Calculated properties

Calculations on Si6 Ti1 V2 (space group C222) with DFT (PBEsol) yield a formation energy of -0.6 eV per atom.

Calculations on Al1 Mg5 Pd1 (space group P4/mmm) with PET-OMat-S (machine-learned potential) yield an atomic volume of 21 Å^3/atom.

Calculations on F8 Mg1 Nb1 O2 V1 (space group Cm) with optB88-vdW (remark: doubtful: it includes the strain energy of another functional's geometry) yield a formation energy of -3.2 eV per atom.

With DFT (r2SCAN), we obtain for In1 Pd2 (space group Fd3̄m) (in the unit cell of Ni₂In) a mean distance to the closest neighbouring atom of 2.574 Å and a ⟨d⟩ from the Pd site to its 6 NNs of 2.434 Å.

With DFT-LDA, we obtain for rock-salt SnTe (space group Fm-3m) (-1.5% uniaxial strain along [001]) a lowest ω_opt(Γ) (< 0 if imaginary) of 27.57 cm^-1.

With DFT (r2SCAN), we obtain for Mo1 O8 V2 (space group Cmm2) (uniaxially strained by -2.25% along [010]) a mean strain normal to the load axis of 1.426 %.

With vdW-DF-cx, we obtain for BaSrPdAg (space group Amm2) (-1% biaxial strain in the (001) plane) a DOS within ~0.2 eV of EF of 0.491 states/eV per atom, a Fermi-surface average of vF of 5.217 10⁵ m/s, a strain energy of 1.220 meV/atom and a mean in-plane stress σ∥ (positive = tensile) of -0.644 GPa.

Calculations on Ge1 Mg2 Pb1 Sb4 (space group I4̄) with hybrid DFT (HSE06) yield a computed minimum direct energy gap of 0.571 eV and a directionally averaged hole effective mass (harmonic mean) of 0.117 m_0.

With optPBE-vdW, we obtain for Pd1 V1 (space group P4/nmm) a DOS within ~0.4 eV of EF of 1.096 states/eV per atom.

With PET-OMat-S (machine-learned potential), we obtain for TiCoGe (space group P-62m) (-3.6% uniaxial strain along [11-20]) a strain energy of 10.63 meV/atom and a σ_uniaxial (tensile > 0) of -6.899 GPa.

Calculations on LuScO4 (space group Cm) with DFT (PBEsol) yield an atomic volume of 11 Å^3/atom.

Calculations on Au1 Li1 Nb1 (space group Cmme) (P = 9 GPa) with DFT (r2SCAN) yield an a-axis lattice constant of 3.965 Å, a b of 3.965 Å, a cell parameter along the c axis of 11.37 Å, a calculated density of 11.03 g/cc, a mean distance to the closest neighbouring atom of 2.636 Å and a minimum first-shell coordination distance d_min of Nb of 2.804 Å.

With OFR2, we obtain for ordered SrLuCuSe₁.₅S₁.₅ (space group Cm) a directionally averaged hole effective mass (harmonic mean) of 0.581 m_0.

Calculations on ordered In₀.₁₂₅Ga₀.₈₇₅P (space group R3m) with DFT (r2SCAN) yield an atomic volume of 21 Å^3/atom.

When Na2WO4 (Fd-3m) is measured, the refractive index is 1.679 (powder, at 589 nm, grain immersion). Calculations on Na2WO4 (space group I-42m) with HSE06+BSE yield a lowest direct exciton binding energy of 3.455 eV, a lowest dipole-allowed exciton energy of 3.343 eV and a refractive index n at 589 nm with electron-hole interaction of 1.638.

Calculations on Al1 As2 B3 P2 (space group P3m1) with DFT (r2SCAN) yield a lowest ω_opt(Γ) (< 0 if imaginary) of 75.17 cm^-1.